Simulation summary

| compound | symmetry | case | theory | work function [eV] | expt. |
|---|---|---|---|---|---|
| cubic palladium diselenide (110) surface | Pa-3, cubic | t_film = 9.0 Å | r2SCAN | 5.0 | PdSe2 (puckered pentagonal layered, Pbca): work function = 4.88 eV (film, 20 layers, Kelvin probe force microscopy) |
| tetragonal Mo3Nb2 (110) surface | I4/mmm, tetragonal | t_film = 6.7 Å | r2SCAN | 4.6 | - |
| L10 AuPd (110) surface | P4/mmm, tetragonal | t_film = 6.0 Å | PBEsol | 5.5 | - |
| vanadium diboride | - | (11-20)-oriented slab, roughly 8 Å in thickness, outermost V sites occupied by Ta | PBE | 4.6 | - |